Computed values

SbIn (space group C2/m) | r2SCAN meta-GGA | N(E) within ~0.2 eV of E_F 0.501 states/eV per atom | average v_F 11.98 10⁵ m/s
WBC (space group P-6m2) | DFT (PBEsol) | formation energy from the elements 0.58 eV per atom
Ba2ZrTiO6 (space group Fm-3m), +3% biaxial strain in the (001) plane | DFT (PBE) | calculated energy band gap 2.10 eV [experiment: unstrained Ba2ZrTiO6 (alloy, Pm-3m): band gap 3.3 eV (diffuse reflectance)]
tetragonal AlIn₂As₃ (space group I-4m2) | r2SCAN meta-GGA | bulk elastic modulus 64 GPa
orthorhombic SnSi₂CGe₂ (space group Imm2), uniaxial [010] strain of +0.8% | DFT-LDA | atomic volume 18.7 Å³/atom
tetragonal ZrSiTe (space group P4/nmm), +0.5% (100) biaxial strain | r2SCAN+rVV10 (remark: without LO-TO splitting) | ω_max(Γ) 341 cm^-1
trigonal ordered Mg₀.₅Zn₀.₅Se (space group P3m1) | DFT (PBE) | m_h* (harmonic average over directions) 0.361 m_0 | Hill-averaged shear modulus G_H 19.98 GPa | E_Hill 52.87 GPa | C11 78.22 GPa | C12 38.46 GPa
monoclinic Ag₆Mn₆Er (space group C2/m) | DFT (PBE) | length of lattice vector a 10.32 Å | lattice parameter b 9.432 Å | c 5.082 Å | conventional unit-cell parameter β 118.2 deg
rhombohedral ordered Sn₀.₂Si₀.₃Ge₀.₅ (space group R3m) | PET-MAD-S 1.6 (machine-learned potential) | atomic volume 24.2 Å³/atom
BeCl2 (space group P-3m1), +1.6% uniaxial strain along [1-100], other dimensions held | HSE06@PBE | calculated energy band gap 7.16 eV
trigonal ZnMg₂O₃ (space group P-3m1), uniaxial [0001] strain of -1% | SevenNet-0 (machine-learned potential) | total energy per atom referenced to zero strain 0.718 meV per atom | uniaxial stress (tension positive) -2.333 GPa
tetragonal Pd₃Ag₃Au₂ (space group P4mm) | DFT (PBEsol) | atomic volume 15.8 Å³/atom
orthorhombic TiO₂ (space group Pnma), -1.5% (001) biaxial strain | DFT (PBEsol) | length of lattice vector a 5.840 Å | lattice parameter b 3.672 Å | c 9.169 Å | calculated density 2.697 g/cc | mean nearest-neighbour (NN) spacing 1.818 Å | shortest center-to-vertex distance in the Ti coordination polyhedron 1.764 Å [experiment: unstrained TiO2 (rutile, P42/mnm): density 4.25 g/cm³]
rutile WO2 (space group P42/mnm), +2.4% biaxial strain in the (001) plane | DFT (PBE) (remark: doubtful) | N(E) within ~0.2 eV of E_F 0.230 states/eV per atom
rhombohedral GaIn₄N₃As₂ (space group R3m), P = 20 GPa | MACE-MPA-0 (machine-learned potential) | atomic volume 15.6 Å³/atom
orthorhombic ordered Hf₀.₅Zr₀.₅NbN₂ (space group Pmm2) | MACE-MPA-0 (machine-learned potential) | formation energy from the elements -1.41 eV per atom